First-principles data

NaBaTiBiO6 in F-43m by LDA → volume 12.9 Å³/atom
C20H10N2 in P-1, at 4.5 GPa by TASK → hole mass (harmonic mean over directions) 1.990 m_e
cubic antiperovskite Ca₃GeO in Pm-3m, cubic, at p = 1 GPa by HSE → lattice constant a 4.699 Å, density 3.343 g/cm³, mean distance to the nearest neighbour 2.544 Å, shortest distance from O to its first shell of neighbours 2.349 Å, longest distance from O to its first shell of neighbours 2.349 Å, change in volume -1.536 %; vs experimental value: Ca3GeO (Pm-3m) at ambient pressure: a = 4.728 Å (diffraction)
AlB2-type CrB₂ in P6/mmm, hexagonal, +1% isotropic strain within the (0001) plane by HSE → density of states within about 0.2 eV of the Fermi level 0.175 states/eV per atom, spin polarisation near the Fermi level 7.13 %, largest spin moment on one atom 2.484 μB; vs experimental value: CrB2 (P6/mmm): ordered moment 0.5 μB (for Cr, in a cycloidal order, by neutron scattering, on a very thin sample)
Cu₃AgGa₅ in I-4m2, tetragonal by GGA-PBEsol → formation energy -0.04 eV/atom
V4ZrC4 in I4/m by r²SCAN → formation energy -0.69 eV/atom
NiAuAl4 in P3m1 by r²SCAN → volume 14.9 Å³/atom
TiNb₄Mo in F-43m, cubic by r²SCAN → density 7.859 g/cm³, mean distance to the nearest neighbour 2.834 Å, lattice constant a 7.581 Å, mean distance from the Nb site to its 6 nearest neighbours 2.680 Å